## scandium aluminate in C2/m, no. 12
DFT-r2SCAN results
mean atomic volume: 11.3 Å³/atom
measured: ScAlO3 (Pnma): volume 9.30 Å³/atom (diffraction)

## tetragonal perovskite barium titanate
SevenNet-0 (machine-learned potential) results
mean atomic volume: 13.6 Å³/atom
measured: volume 12.86 Å³/atom (diffraction)

## Yb4SO3 in Pm-3m
MACE-MPA-0 (machine-learned potential) results
mean atomic volume: 15.8 Å³/atom

## CsRbClI in Cmm2, no. 35
DFT-PBEsol results
mean atomic volume: 37.4 Å³/atom

## CaZn₂AsSb in P3m1, no. 156
MACE-MPA-0 (machine-learned potential) results
mean atomic volume: 23.9 Å³/atom

## GaIn₃N₄ in Cm, no. 8
PET-MAD-S 1.6+D3(BJ) (machine-learned potential) results
mean atomic volume: 14.3 Å³/atom

## ScGa₂AlO₆ in R3, no. 146
PW91 results
mean atomic volume: 10.3 Å³/atom

## NbW₂Mo in Cmm2, no. 35
CHGNet 0.3.0 (machine-learned potential) results
mean atomic volume: 16.6 Å³/atom

## In₂GaAlP₄ in Amm2, no. 38
PET-OMAD-S (machine-learned potential) results
mean atomic volume: 22.7 Å³/atom

## MoPt in Pmma, no. 51
PET-OMat-S (machine-learned potential) results
mean atomic volume: 15.4 Å³/atom

## AlBiO₃ in R-3, no. 148
SevenNet-0 (machine-learned potential) results
mean atomic volume: 15.2 Å³/atom

## Ba₃Sr₂Ta₂Nb₂O₁₅ in P3m1, no. 156
DFT-PBEsol results
mean atomic volume: 13.7 Å³/atom

## MoSeTe in P3m1
rev-vdW-DF2 results
mean atomic volume: 22.8 Å³/atom

## zinc blende SiGe
PET-OMAD-S (machine-learned potential) results
mean atomic volume: 21.2 Å³/atom

## WSiC2 in P3m1
DFT-PBEsol results
mean atomic volume: 11.4 Å³/atom

## MnCdPI in P3m1, no. 156
DFT-PBE results
mean atomic volume: 23.7 Å³/atom

## rock-salt InAs in Fm-3m
PET-OMAD-S (machine-learned potential) results
mean atomic volume: 22.6 Å³/atom
measured: InAs (F-43m): volume 27.79 Å³/atom (diffraction)

## KLiNb₂Se₄ in P-3m1, no. 164
DFT-PBEsol results
mean atomic volume: 19.8 Å³/atom

## platinum disulfide in P-3m1, no. 164
PET-OMAD-S+D3(BJ) (machine-learned potential) results
mean atomic volume: 16.1 Å³/atom
measured: volume 18.26 Å³/atom (diffraction)

## Ni6PGa2 in P-62m
DFT-PBE results
mean atomic volume: 11.8 Å³/atom

## Ti₂AgCu in P4mm, no. 99
DFT-PBEsol results
mean atomic volume: 15.1 Å³/atom

## HgZn3TeSe3 in Cm
DFT-PBEsol results
mean atomic volume: 25.3 Å³/atom

## In₂AlGaN₄ in Pm, no. 6
GFN1-xTB (tight binding) results
mean atomic volume: 14.9 Å³/atom

## In₄AlSb₅ in Cm, no. 8
PET-OMAD-S (machine-learned potential) results
mean atomic volume: 33.5 Å³/atom

## TaNbCN in P3m1
DFT-r2SCAN results
mean atomic volume: 10.9 Å³/atom

## D03 Mn₃Ge
PET-OMat-S (machine-learned potential) results
mean atomic volume: 11.8 Å³/atom

## Ti4Ta2MoWSi8 in Amm2
DFT-r2SCAN results
mean atomic volume: 14.9 Å³/atom

## Heusler Co₂MnSi in Fm-3m, no. 225
SevenNet-l3i5 (machine-learned potential) results
mean atomic volume: 11.2 Å³/atom
measured: volume 11.09 Å³/atom (diffraction)

## ZrTi₄N₅ in Immm, no. 71
DFT-PBE results
mean atomic volume: 10.2 Å³/atom

## Zn₃CdSe₄O₁₂ in P-1, no. 2
DFT-PBEsol results
mean atomic volume: 11.8 Å³/atom

## HfSnGeSiO₈ in Imm2, no. 44
r²SCAN+D3(BJ)-ATM results
mean atomic volume: 10.4 Å³/atom

## spinel magnesium indium sulfide
PET-MAD-S 1.6 (machine-learned potential) results
mean atomic volume: 22.5 Å³/atom
measured: volume 21.80 Å³/atom (diffraction)